First-principles data

ordered In0.5Ga0.5P0.75Sb0.25 (space group Cmm2, No. 35) by DFT (PBEsol) -> ΔH_f -0.19 eV per atom
Ti3CrN4 (titanium chromium nitride) (space group Pm-3m, No. 221) by AM05 -> net magnetic moment μ 0.30 μB/atom
SrNiSn2Si (strontium nickel tin silicide) (space group I4mm, No. 107) by hybrid DFT (HSE06) -> stiffness matrix element C33 126.6 GPa, stiffness matrix element C44 44.47 GPa, ν_VRH 0.254, aggregate compressional wave velocity V_P 4.575 km s⁻¹, polycrystalline transverse sound velocity 2.627 km s⁻¹, θ_D^el 311.2 K
MnAlSi (manganese aluminum silicide) (space group Pnma, No. 62) by DFT (PBEsol) (remark: without LO-TO splitting) -> highest Γ-point phonon frequency 510 1/cm
ordered Sc0.5In0.25Ga0.25N (space group R3m, No. 160) by GW (G0W0 from r2SCAN) -> calculated E_g (direct) 2.533 eV
intermetallic BaPdInAl (space group R3m, No. 160) by hybrid DFT (HSE06) -> stiffness matrix element C13 25.52 GPa, stiffness matrix element C33 68.81 GPa, stiffness matrix element C44 13.56 GPa, ν_VRH 0.311, aggregate compressional wave velocity V_P 3.587 km s⁻¹, polycrystalline transverse sound velocity 1.877 km s⁻¹
ordered InP0.5As0.25Sb0.25 (space group P-42m, No. 111) by DFT (PBEsol) -> ΔH_f -0.13 eV per atom
Na2HgSnSe2S2 (space group C2, No. 5) by DFT-LDA (remark: doubtful: it includes the strain energy of another functional's geometry) -> Na2HgSnSe4–Na2HgSnS4 mixing energy (I-4 endmembers as reference) 1.241 meV atom⁻¹
PtSeTe (space group P-3m1), -2.25% uniaxial strain along [1-100], other dimensions held by rVV10 -> DOS within ~0.2 eV of E_F 0.421 states/eV per atom, strain-induced change in total energy 5.712 meV atom⁻¹, longitudinal stress in uniaxial tension (+) or compression (−) -3.450 GPa
rubidium cadmium chloride (space group P63/mmc, No. 194), +0.75% biaxial strain in the (10-10) plane by hybrid DFT (HSE06) -> volume 30.6 Å³/atom; vs measured: unstrained RbCdCl3 (Pnma): volume 26.90 Å³/atom (diffraction)
In2TlAl2Sb5 (indium thallium aluminum antimonide) (space group Imm2, No. 44) by r2SCAN0 -> calculated bandgap energy 1.20 eV
SrLa2S2H4 (space group I4/mmm, No. 139) by r2SCAN+D3(BJ)-ATM (remark: without LO-TO splitting) -> highest Γ-point phonon frequency 1070 1/cm
YScInN3 (yttrium scandium indium nitride) (space group P3m1, No. 156), -2% biaxial strain in the (0001) plane by DFT (r2SCAN) -> lattice parameter a 3.273 Å, length of lattice vector c 8.103 Å, D_calc 6.421 g/cc, average nearest-neighbor distance 2.299 Å, shortest Sc–neighbor distance in the first coordination shell 2.252 Å, longest Sc–neighbour distance in the first coordination sphere 2.301 Å
NiAu4In (space group P4/mmm), on the lattice of NiAu4Ag by DFT-LDA -> DOS within ~0.2 eV of E_F 0.473 states/eV per atom
Y4C2SbP (space group P-6m2) by DFT (r2SCAN) -> volume 21.0 Å³/atom
magnesium metagermanate (space group R32, No. 155), on the lattice of MgSiO3 by PET-OMat-S (machine-learned potential) (remark: without LO-TO splitting) -> highest Γ-point phonon frequency 762 1/cm; vs measured: unstrained MgGeO3 (R-3): highest zone-centre phonon 719 cm⁻¹ (powder, 293 K, Raman spectroscopy)